Compound; Space group; System; Method; Remark; Result; experimental value
monoclinic AlGa3Sb3As; #8; -; GGA-PBEsol; -; formation energy per atom -0.2 eV per atom; -
cubic CdS; #216; -; r²SCAN; -; atomic volume 25 Å³ per atom; volume 24.81 Å³/atom (diffraction)
orthorhombic PbH2; #62; -; GGA-PBEsol; -; "ρ_calc 7.448 g/cm^3; average nearest-neighbor distance 1.986 angstrom; a-axis lattice constant 5.217 angstrom; unit-cell edge length b 4.131 angstrom; lattice constant c 8.658 angstrom; average Pb-site bond length (9 nearest neighbors) 2.722 angstrom"; -
NaBS2; Pmc21; on the lattice of AgBS2; rev-vdW-DF2; -; "average nearest-neighbor distance 1.999 angstrom; average Na-site bond length (5 nearest neighbors) 2.633 angstrom"; -
hexagonal GeZnSSe; #187; -; LDA; -; hole effective mass (harmonic mean over directions) 0.642 mₑ; -
Mg2ZnO3; I4/mmm; -0.75% biaxial strain in the (001) plane; GGA-PBEsol; -; strain perpendicular to the (001) plane 0.606 %; -
InN; -; -; r²SCAN; -; atomic volume 16 Å³ per atom; volume 15.39 Å³/atom (diffraction)
tetragonal Nb2Cu; #123; in the Ga2Cu lattice; GGA-PBEsol; -; Debye temperature from elastic constants 288.7 K; -
monoclinic LaYTaNbO8; #3; biaxially strained by -0.75% in the (001) plane; GGA-PBEsol; -; "maximum first-shell La–neighbour separation r_max 2.549 angstrom; strain perpendicular to the (001) plane 0.589 %"; -
rhombohedral RhAgCu4; #166; -; GGA-PBEsol; doubtful; density of electronic states g(E) within roughly 0.2 eV on either side of the Fermi level 0.704 states/eV per atom; -
orthorhombic YSc2In2N5; #44; -; r²SCAN; -; atomic volume 13 Å³ per atom; -
tetragonal ZrO2; #137; +2% axial strain along [001] at fixed cross-section; GGA-PBEsol; -; "average nearest-neighbor distance 2.068 angstrom; minimum distance from Zr to its nearest neighbors 2.068 angstrom; maximum first-shell Zr–neighbour separation r_max 2.068 angstrom"; -
InGa3Al2P6; R3; -1% uniaxial strain along [1-100]; GGA-PBEsol; -; atomic volume 21 Å³ per atom; -
trigonal HfMoN2; #164; -; MACE-MPA-0 (machine-learned potential); -; "polycrystalline shear modulus in the Voigt-Reuss-Hill approximation 115.9 GPa; E_VRH 302.8 GPa; C11 364.2 GPa; C12 153.8 GPa; C13 211.1 GPa; C33 526.0 GPa"; -
InGaPSb; R3m; -1% biaxial strain in the (0001) plane; GGA-PBEsol; without LO-TO splitting; highest-frequency Γ mode without LO–TO splitting 339 1/cm; -
AgCrSeTe; R3m; -1.5% biaxial strain in the (0001) plane; GGA-PBEsol; -; magnetic moment 0.8 μB/atom; -